Crystal, Space group, Case, observed, Functional, Volume [Å3/atom]
trigonal Ge8PbSn3, No. 156, -, -, DFT-r2SCAN, 27
monoclinic ordered Al0.5Ga0.5SbO4, No. 3, +0.5% biaxial strain in the (001) plane, -, DFT-PBEsol, 10
SrAgSn3, I4mm, -, -, DFT-PBEsol, 27
trigonal PdRu, No. 164, -, -, MS-B86bl, 14
orthorhombic Nb5Zn, No. 65, -, -, DFT-PBEsol, 17
GaAl2Sb3, P31m, -, -, DFT-r2SCAN, 29
monoclinic AcK2SbTe4, No. 10, -, -, PET-OMat-S (machine-learned potential), 40
tetragonal AlCuSe2, No. 84, +0.75% biaxial strain in the (001) plane, unstrained AlCuSe2 (I-42d): volume 21.54 Å³/atom (diffraction), DFT-PBEsol, 25